{"compound": "MgCd2SeTe2", "space_group": "Cm", "method": "HSE06", "unit-cell parameter a [Å]": 4.520, "b-axis length [Å]": 9.032, "length of lattice vector c [Å]": 10.07}
{"compound": "triclinic Ti8Ta2C5", "space_group": "P-1, no. 2", "system": "vanadium incorporated on the Ti sublattice (site 2 of 4), substitution level 1/16", "method": "PBEsol", "unit-cell parameter a [Å]": 3.055, "b-axis length [Å]": 5.915, "length of lattice vector c [Å]": 10.99, "average distance from the impurity site to the 3 nearest atoms [Å]": 2.009, "ΔV_atom/V_atom [%]": -0.825}
{"compound": "orthorhombic Mn2Fe3Ni7", "space_group": "F222, no. 22", "system": "Pt incorporated on the Ni sublattice (Pt_Ni) (site 3 of 5), dopant: Pt, 7.14%", "method": "r²SCAN", "unit-cell parameter a [Å]": 5.022, "b-axis length [Å]": 7.399, "length of lattice vector c [Å]": 15.10, "average distance from the impurity site to the 12 nearest atoms [Å]": 2.582, "ΔV_atom/V_atom [%]": 2.243}
{"compound": "cubic perovskite SrFeO3", "space_group": "Pm-3m, no. 221", "experimental value": "a = 3.869 Å (perovskite, cubic or pseudocubic cell)", "method": "r²SCAN", "unit-cell parameter a [Å]": 3.828}
{"compound": "tetragonal ScVPd14", "space_group": "P4/mmm, no. 123", "method": "r²SCAN", "unit-cell parameter a [Å]": 5.521, "length of lattice vector c [Å]": 7.877}
{"compound": "triclinic In11GaAl6As18", "space_group": "P1, no. 1", "method": "HSE06", "unit-cell parameter a [Å]": 9.388, "b-axis length [Å]": 11.11, "length of lattice vector c [Å]": 11.11}
{"compound": "Cr2GaC MAX phase", "space_group": "P63/mmc", "system": "O substituting for C, 1 in 8", "method": "r²SCAN", "unit-cell parameter a [Å]": 2.925, "length of lattice vector c [Å]": 12.54}
{"compound": "rock-salt SnTe", "space_group": "Fm-3m, no. 225", "system": "Bi incorporated on the Te sublattice (Bi_Te), substitution level 1/16", "method": "r²SCAN", "unit-cell parameter a [Å]": 6.355, "average distance from the impurity site to the 6 nearest atoms [Å]": 3.137, "ΔV_atom/V_atom [%]": -0.733}
{"compound": "rhombohedral Ba6Sr8Ca", "space_group": "R-3, no. 148", "method": "r²SCAN", "unit-cell parameter a [Å]": 10.82, "length of lattice vector c [Å]": 26.51, "theoretical density [g/cm3]": 2.901, "mean distance to the closest neighbouring atom [Å]": 4.130, "closest atom–atom distance [Å]": 4.021}
{"compound": "tetragonal Sc5HfCu4", "space_group": "P4/mmm, no. 123", "method": "r²SCAN", "unit-cell parameter a [Å]": 3.215, "length of lattice vector c [Å]": 17.62}
{"compound": "Ca4Ga2N", "space_group": "I41/amd", "method": "PBEsol", "unit-cell parameter a [Å]": 4.741, "length of lattice vector c [Å]": 27.90, "theoretical density [g/cm3]": 3.323, "mean distance to the closest neighbouring atom [Å]": 2.530, "closest atom–atom distance [Å]": 2.329}
{"compound": "orthorhombic CsB2TaO6", "space_group": "Pmn2_1, no. 31", "experimental value": "a = 7.548, b = 3.906, c = 9.771 Å (diffraction, on the paper's own axes)", "method": "r²SCAN", "unit-cell parameter a [Å]": 7.607, "b-axis length [Å]": 3.909, "length of lattice vector c [Å]": 9.835}
{"compound": "monoclinic Ga5AlN3P3", "space_group": "Cm, no. 8", "method": "r²SCAN", "unit-cell parameter a [Å]": 11.53, "b-axis length [Å]": 3.536, "length of lattice vector c [Å]": 9.858}
{"compound": "orthorhombic Cs2Mn3Te4", "space_group": "Ibam, no. 72", "system": "As incorporated on the Te sublattice (As_Te), substitution level 1/16", "method": "r²SCAN", "remark": "not the ground state", "unit-cell parameter a [Å]": 6.586, "b-axis length [Å]": 12.90, "length of lattice vector c [Å]": 15.60, "average distance from the impurity site to the 3 nearest atoms [Å]": 2.524, "ΔV_atom/V_atom [%]": -1.418}
{"compound": "monoclinic Co2Pt2Ni7", "space_group": "C2/m, no. 12", "method": "r²SCAN", "unit-cell parameter a [Å]": 7.925, "b-axis length [Å]": 3.607, "length of lattice vector c [Å]": 9.239, "theoretical density [g/cm3]": 12.01, "mean distance to the closest neighbouring atom [Å]": 2.446, "β (conventional cell) [degrees]": 105.8}
{"compound": "trigonal EuAl2Ge2", "space_group": "P-3m1, no. 164", "experimental value": "a = 4.19, c = 7.27 Å (trigonal CaAl2Si2-type, single crystal, 4 K, single-crystal neutron diffraction)", "method": "PBEsol", "unit-cell parameter a [Å]": 4.208, "length of lattice vector c [Å]": 6.953, "theoretical density [g/cm3]": 5.468, "mean distance to the closest neighbouring atom [Å]": 2.637, "mean bond length at the Eu site for 6-fold coordination [Å]": 3.025}